Simulation summary

Q: What does PBE+D3(BJ) give for tetragonal SnSb (space group P4/mmm) (-0.75% strain applied along the [110] axis)?
A: The density of states within about 0.2 eV of the Fermi level is 0.538 states/eV per atom, the energy relative to the unstrained cell is 0.099 meV/atom and the uniaxial stress, positive in tension is -0.103 GPa.

Q: What does PW91 give for trigonal NbTaN2 (space group P-3m1)?
A: The density of states within about 0.2 eV of the Fermi level is 0.496 states/eV per atom.

Task: estimate the GGA-PBEsol result for tetragonal RuHfCaSrO6 (space group I-4).
Answer: density of states within about 0.2 eV of the Fermi level 0.279 states/eV per atom, spin polarisation near the Fermi level -96.09 % and largest spin moment on one atom 1.383 μB

Q: What does GGA-PBE give for Ag5CuSn2 (space group Pm)?
A: The density of states within about 0.2 eV of the Fermi level is 0.261 states/eV per atom.

Q: What does GGA-PBEsol give for YNi2Si2 (space group I4/mmm) (at 8 GPa)?
A: The density of states within about 0.2 eV of the Fermi level is 0.590 states/eV per atom.

Q: What does r²SCAN give for NbWO5 (space group Amm2) (on the lattice of RuWO5)?
A: The density of states within about 0.2 eV of the Fermi level is 0.354 states/eV per atom.

Task: estimate the rev-vdW-DF2 result for rhombohedral Cd2SbI (space group R-3m) (fixed Cd2AsI cell).
Answer: density of states within about 0.2 eV of the Fermi level 0.295 states/eV per atom and mean Fermi velocity 7.728 10⁵ m/s

Q: What does r²SCAN give for monoclinic Sn2Zn3Ag3 (space group Pm) ((010) biaxial strain, ε_∥ = +1%, ε_⊥ = 0)?
A: The density of states within about 0.2 eV of the Fermi level is 0.286 states/eV per atom.

Q: What does GGA-PBEsol give for monoclinic Ni5Pd3 (space group Pm) (ε_biax = -1.2% in the (001) plane)?
A: The density of states within about 0.2 eV of the Fermi level is 1.917 states/eV per atom, the spin polarisation near the Fermi level is -78.10 %, the largest spin moment on one atom is 0.787 μB, the energy relative to the unstrained cell is 3.706 meV/atom and the mean in-plane stress, positive in tension is -4.476 GPa.

Task: estimate the WC result for tetrataenite (FeNi) (pressurized to 9 GPa).
Answer: density of states within about 0.2 eV of the Fermi level 0.648 states/eV per atom, mean Fermi velocity 4.443 10⁵ m/s, spin polarisation near the Fermi level -12.45 % and largest spin moment on one atom 2.420 μB
As measured, FeNi (alloy, Fm-3m) at ambient pressure has an ordered moment of 2.6 μB (for Fe, neutron diffuse scattering).

Task: estimate the WC result for trigonal AlGaAuP3 (space group P3m1).
Answer: density of states within about 0.2 eV of the Fermi level 0.323 states/eV per atom

Task: estimate the r²SCAN result for tetragonal Be2LiSiGe (space group P4/nmm) (ε_biax = -1.5% in the (001) plane) (remark: doubtful).
Answer: density of states within about 0.2 eV of the Fermi level 0.193 states/eV per atom

Q: What does WC give for cubic AlMn2W (space group Fm-3m)?
A: The density of states within about 0.2 eV of the Fermi level is 0.787 states/eV per atom, the mean Fermi velocity is 2.288 10⁵ m/s, the spin polarisation near the Fermi level is -67.22 % and the largest spin moment on one atom is 0.554 μB.

Q: What does r²SCAN give for hexagonal TlSe (space group P6_3/mmc) (ε_biax = +0.5% in the (0001) plane)?
A: The density of states within about 0.2 eV of the Fermi level is 0.512 states/eV per atom, the mean Fermi velocity is 5.671 10⁵ m/s, the energy relative to the unstrained cell is 0.488 meV/atom and the mean in-plane stress, positive in tension is 0.213 GPa.

Task: estimate the WC result for tetragonal Al2RuRh (space group P4/mmm).
Answer: density of states within about 0.2 eV of the Fermi level 0.411 states/eV per atom and mean Fermi velocity 5.713 10⁵ m/s

Task: estimate the PBE+D3(BJ) result for rhombohedral HgSnMg2O4 (space group R3m).
Answer: density of states within about 0.2 eV of the Fermi level 0.036 states/eV per atom